{"compound": "beta-diboron trioxide", "space_group": "#36", "method": "PBEsol", "average volume per atom [A^3/atom]": 7.5, "measured": "B2O3 (P3121): volume = 9.05 Å³/atom (diffraction)"}
{"compound": "tetragonal CaAg6Ge2", "space_group": "#123", "system": "biaxial ε_∥ = +1%, (001) plane", "method": "PET-OMat-S (machine-learned potential)", "average volume per atom [A^3/atom]": 19.8}
{"compound": "Mg4ZrTiFe2Rh8", "space_group": "I4/mmm", "method": "PBEsol", "average volume per atom [A^3/atom]": 14.4}
{"compound": "monoclinic Mg3Sn4GeO8", "space_group": "#6", "system": "at a pressure of 3 GPa", "method": "SCAN+rVV10", "average volume per atom [A^3/atom]": 14.7}
{"compound": "monoclinic Ti2Ni2SiGe", "space_group": "#11", "system": "at a pressure of 8 GPa", "method": "HSE06", "average volume per atom [A^3/atom]": 12.7}
{"compound": "cubic Mn13Sn3", "space_group": "#221", "method": "PET-OMat-S (machine-learned potential)", "average volume per atom [A^3/atom]": 13.2}
{"compound": "magnesium metagermanate ilmenite", "system": "-0.5% strain applied along the [1-100] axis", "method": "PET-OMAD-S (machine-learned potential)", "average volume per atom [A^3/atom]": 9.8, "measured": "unstrained MgGeO3 (R-3): volume = 9.67 Å³/atom (diffraction)"}
{"compound": "monoclinic ordered SnSe0.5Te0.5", "space_group": "#8", "system": "+0.5% strain applied along the [100] axis", "method": "r²SCAN+rVV10", "average volume per atom [A^3/atom]": 30.1}
{"compound": "tetragonal Zn2TeSO8", "space_group": "#115", "method": "HSE06", "average volume per atom [A^3/atom]": 22.7}
{"compound": "tetragonal Rh6CoCuGa8", "space_group": "#139", "method": "PBEsol", "average volume per atom [A^3/atom]": 13.2}
{"compound": "carbon dioxide phase I", "system": "at a pressure of 4 GPa", "method": "r²SCAN+D3(BJ)", "average volume per atom [A^3/atom]": 11.4, "measured": "CO2 (Pa-3) at ambient pressure: volume = 14.82 Å³/atom (150 K, diffraction)"}
{"compound": "rhombohedral C3H12AlN", "space_group": "#160", "system": "at a pressure of 3 GPa", "method": "SCAN+rVV10", "average volume per atom [A^3/atom]": 7.7}
{"compound": "monoclinic Sn2TiTe2Se4", "space_group": "#12", "method": "rev-vdW-DF2", "remark": "doubtful: it relaxed to a cell whose proportions differ from the given one's by over 8%", "average volume per atom [A^3/atom]": 26.7}
{"compound": "cubic BaCuTiH6", "space_group": "#216", "system": "+1% strain applied along the [111] axis", "method": "PBEsol", "average volume per atom [A^3/atom]": 12.0}
{"compound": "monoclinic ZrCr2MnO8", "space_group": "#8", "method": "SevenNet-l3i5 (machine-learned potential)", "average volume per atom [A^3/atom]": 12.6}
{"compound": "tetragonal TaHf6", "space_group": "#139", "method": "PBEsol", "average volume per atom [A^3/atom]": 21.0}
{"compound": "UPSe", "space_group": "P4/nmm", "method": "HSE06", "average volume per atom [A^3/atom]": 21.3, "measured": "volume = 21.30 Å³/atom (diffraction)"}
{"compound": "orthorhombic CsPbBr3", "space_group": "Pnma", "method": "PBEsol", "average volume per atom [A^3/atom]": 36.6, "measured": "volume = 39.66 Å³/atom (293 K, diffraction)"}
{"compound": "orthorhombic Cd2Pb2SSe2Te", "space_group": "#38", "method": "r2SCAN", "average volume per atom [A^3/atom]": 32.4}
{"compound": "orthorhombic V3C2", "space_group": "#63", "method": "SevenNet-0 (machine-learned potential)", "average volume per atom [A^3/atom]": 9.8}
{"compound": "C18H10Br2N2O4", "space_group": "P21/c", "system": "at 1 GPa", "method": "SCAN+rVV10", "average volume per atom [A^3/atom]": 10.2, "measured": "C18H10Br2N2O4 (P21/c) at ambient pressure: volume = 11.16 Å³/atom (300 K, diffraction)"}
{"compound": "orthorhombic ordered Ta0.5Nb0.5Al3", "space_group": "#38", "method": "r2SCAN", "average volume per atom [A^3/atom]": 15.7}
{"compound": "trigonal PbBeZn2Se4", "space_group": "#156", "method": "r2SCAN", "average volume per atom [A^3/atom]": 24.4}
{"compound": "monoclinic MoW6", "space_group": "#12", "system": "at a pressure of 12 GPa", "method": "PET-MAD-S 1.6 (machine-learned potential)", "average volume per atom [A^3/atom]": 15.2}
{"compound": "cubic Y2Ir6B", "space_group": "#225", "system": "biaxial ε_∥ = -2%, (001) plane", "method": "HSE06", "average volume per atom [A^3/atom]": 14.8}
{"compound": "trigonal BaSn2Te3", "space_group": "#164", "system": "ordering with P3m1 symmetry, 33% of pairs unlike", "method": "PET-OMAD-S (machine-learned potential)", "average volume per atom [A^3/atom]": 34.8}
{"compound": "NiAs-type PtSn", "space_group": "P63/mmc", "method": "PBEsol", "average volume per atom [A^3/atom]": 20.0, "measured": "volume = 19.91 Å³/atom (diffraction)"}
{"compound": "rhombohedral BiInSe3", "space_group": "#160", "method": "HSE06+D3", "average volume per atom [A^3/atom]": 27.3}
{"compound": "C7H6IN3O4S2", "space_group": "P1", "method": "r²SCAN+D3(BJ)-ATM", "average volume per atom [A^3/atom]": 11.8}
{"compound": "WMoTe4", "space_group": "Cmm2", "method": "r²SCAN+rVV10", "average volume per atom [A^3/atom]": 26.4}
{"compound": "hexagonal manganese monotelluride (MnTe)", "space_group": "#194", "system": "biaxial ε_∥ = -1%, (0001) plane", "method": "MACE-MPA-0 (machine-learned potential)", "average volume per atom [A^3/atom]": 23.8, "measured": "unstrained MnTe (P63/mmc): volume = 25.20 Å³/atom (diffraction)"}
{"compound": "hexagonal krypton (Kr)", "space_group": "#194", "method": "LDA", "average volume per atom [A^3/atom]": 37.8}